First-principles data

In experiments on unstrained Nb2Sr2O7 (layered perovskite, Cmc21), the band gap is 3.9 eV. According to SCAN, layered perovskite Nb2Sr2O7 (Cmc21) (uniaxial strain ∥ [100]: -1%) has a calculated min. direct gap of 3.431 eV.

According to PBEsol, cubic Bi3Ba4LiO12 (Im-3m) has a calculated min. direct gap of 0.448 eV.

At the DD-RSH-CAM level, tetragonal TaZrScO6 (P42nm) ([001]–[110] shear strain: +2.25%) shows a calculated min. direct gap of 5.982 eV.

According to HSE06, rhombohedral HgNiF6 (R-3) has a calculated min. direct gap of 3.104 eV.

At the MN12-SX level, tetragonal CTe2 (P42/mnm) (under 2 GPa pressure) shows a calculated min. direct gap of 1.761 eV.

At the HSE06 level, Zn4O3S (I-42m) (-0.8% uniaxial strain along [110]) shows a calculated min. direct gap of 2.281 eV, a directionally averaged hole effective mass (harmonic mean) of 0.567 m0, an elastic strain energy of 0.423 meV/atom and a σ_uniaxial (tensile > 0) of -0.986 GPa.

At the GW (G₀W₀@PBEsol) level, orthorhombic AlGa2PAs2 (Imm2) shows a calculated min. direct gap of 1.968 eV.

At the optB88-vdW level, cubic BiF3 (Fm-3m) shows a calculated min. direct gap of 4.296 eV.

According to HSE06, monoclinic NbTaO5 (Pm) has a calculated min. direct gap of 3.617 eV.

At the HSE06 level, Ga3AlPAs3 (Pmm2) shows a calculated min. direct gap of 1.811 eV.

At the HSE06 level, triclinic Zn3STe2 (P1) shows a calculated min. direct gap of 1.414 eV.

At the r2SCAN+D3(BJ) level, Ga2Se2Te (I41md) shows a calculated min. direct gap of 2.205 eV.

According to PBEsol, pyrochlore Sc2Si2O7 has a calculated min. direct gap of 3.869 eV.

Experimentally, In2CdSe4 (P-42m) has a smallest direct gap of 1.72 eV (photocurrent spectral response in a photoelectrochemical cell). At the HSE06 level, tetragonal In2CdSe4 (P-42m) shows a calculated min. direct gap of 1.803 eV.

According to r2SCAN+rVV10, trigonal PtSnS4 (P3m1) (-3% equibiaxial strain in (0001), other strain components zero) has a calculated min. direct gap of 1.836 eV.

According to GW (G₀W₀@r2SCAN), trigonal TiSb2O6F2 (P-3m1) has a calculated min. direct gap of 3.633 eV.

At the HSE06 level, rhombohedral Tl2CaSe2O8 (R-3m) (at the lattice parameters of SrTl2Se2O8) shows a calculated min. direct gap of 5.621 eV and a directionally averaged hole effective mass (harmonic mean) of 2.051 m0.

According to HSE06+D3(BJ), rhombohedral PAt3 (R-3) ((0001) biaxial strain, ε = -0.75%) has a calculated min. direct gap of 2.271 eV and a directionally averaged hole effective mass (harmonic mean) of 0.894 m0.

Experimentally, unstrained SiO2 (P42/mnm) has an optical gap of 8.75 eV (single crystal, 290 K, optical absorption threshold). At the HSE06 level, orthorhombic tridymite (SiO2) (C2221) (+2.4% biaxial strain in the (010) plane) shows a calculated min. direct gap of 7.318 eV, an elastic strain energy of 1.401 meV/atom and an average in-plane stress (σ_xx + σ_yy)/2 (tensile > 0) of 0.898 GPa.

According to PBEsol, monoclinic ZnCdSeTe (Cc) has a calculated min. direct gap of 0.739 eV.

When BaF2 (fluorite, Fm-3m) is measured, the smallest direct gap is 11.0 eV (single crystal, Γ15-Γ1 interband transition, above exciton peak, reflection spectra). At the TPSSh level, Ni2In-type BaF2 shows a calculated min. direct gap of 7.416 eV and a median energy of optical excitations of 14.33 eV.

At the r2SCAN+D3(BJ) level, monoclinic C6FI2N3O6 (C2) shows a calculated min. direct gap of 2.280 eV.

According to r2SCAN+rVV10, hexagonal ZrSSe (P63mc) (at the lattice parameters of SnSSe) has a calculated min. direct gap of 1.536 eV.

At the r2SCAN level, La2Nb2SiO9 (C2/m) shows a calculated min. direct gap of 0.535 eV.

At the HSE12s level, orthorhombic Zn2Hg2SnS5 (C2221) shows a calculated min. direct gap of 1.414 eV.

At the HSE03+SOC level, triclinic SnZnGePAs (P1) ((001) biaxial strain, ε = +1%) shows a calculated min. direct gap of 0.495 eV.

According to PBEsol, rhombohedral HfLa2MgO6 (R3) (at the lattice parameters of MgY2HfO6) has a calculated min. direct gap of 4.613 eV.

At the r2SCAN level, delafossite AlAgO2 (R-3m) (uniaxial strain ∥ [11-20]: -1.5%) shows a calculated min. direct gap of 3.284 eV.

At the PBE0@PBE level, a 2D slab of MoWO6 (+2% in-plane biaxial strain) shows a calculated min. direct gap of 4.937 eV.

According to r2SCANh, triclinic HgZn2Te3 (P1) (uniaxial strain ∥ [001]: -2.4%) has a calculated min. direct gap of 1.079 eV.

According to r2SCAN+D3(BJ), hexagonal GePBr (P63mc) (under 3 GPa pressure) (remark: doubtful: the gap is so narrow that the bands may be crossed or inverted) has a calculated min. direct gap of 0.976 eV.

At the N12-SX level, monoclinic La4H11F (Cm) shows a calculated min. direct gap of 3.193 eV.